Calculations on InGa2Al3Sb6 [P3m1] (at 1 GPa) with HSE yield a calculated E_g of 0.84 eV.

With HSE, we obtain for lanthanum aluminium oxide [Imma] (remark: without LO-TO splitting) an ω_max(Γ) of 772 1/cm.

With HSE, we obtain for Au2Ga2GeO6 [C2/m] (at a pressure of 9 GPa) a lowest zone-centre optic mode frequency (negative when imaginary) of 91.40 1/cm.

Calculations on PbSi6C [P3m1] with AM05 (remark: doubtful: it includes the strain energy of another functional's geometry) yield a ΔE_f of 0.44 eV/atom.

Calculations on CaZnGa4O8 [F-43m] with GGA-PBEsol yield a ΔE_f of -2.06 eV/atom.

With HSE, we obtain for VCu [Cmmm] (remark: doubtful: it includes the strain energy of another functional's geometry) a ΔE_f of 0.27 eV/atom.

Calculations on Mg2SiTe4 [I-42m] with PET-MAD-S 1.6+D3(BJ) (machine-learned potential) yield an incompressibility of 26 GPa.

With LDA, we obtain for fergusonite yttrium orthoniobate a V/N of 11.9 Å^3/atom. As measured, it has a volume of 12.22 Å³/atom (diffraction).

With r²SCAN, we obtain for InAl5 [Pmmm] a lowest zone-centre optic mode frequency (negative when imaginary) of 59.45 1/cm.

Calculations on TaAsO5 [P4/nmm] with GGA-PBEsol yield an incompressibility of 138 GPa.

Calculations on CoNiCu4 [P4/mmm] with AM05 yield an electronic DOS in a window of about ±0.4 eV centered on the Fermi energy of 0.852 states/eV per atom, a spin polarization P close to the Fermi level of -32.52 % and a largest single-site spin moment (m_max) of 1.622 Bohr magnetons.

With GGA-PBEsol, we obtain for germanium [Cmcm] a V/N of 24.6 Å^3/atom. When Ge (Fd-3m) is measured, the volume is 22.63 Å³/atom (diffraction).

With GW (G0W0 from r²SCAN), we obtain for HgGaBr4 [P-1] (at a pressure of 6 GPa) a calculated minimum vertical band gap of 3.993 eV.

Calculations on Sc3AlO [Pm-3m] with LDA yield a ΔE_f of -1.70 eV/atom.

With r²SCAN, we obtain for LaCu2Ga3 [P6/mmm] (biaxially strained by -0.8% in the (10-10) plane) a lattice constant c of 4.070 angstrom, a ρ of 7.682 g/cm^3, an avg. NN distance r_NN of 2.652 angstrom, a smallest first-neighbour distance of copper of 2.555 angstrom, a longest Cu bond length in the first coordination shell of 2.580 angstrom and a strain perpendicular to the (10-10) plane of 0.723 %.

With r²SCAN, we obtain for KBaHgAs [F-43m] a ΔE_f of -0.78 eV/atom.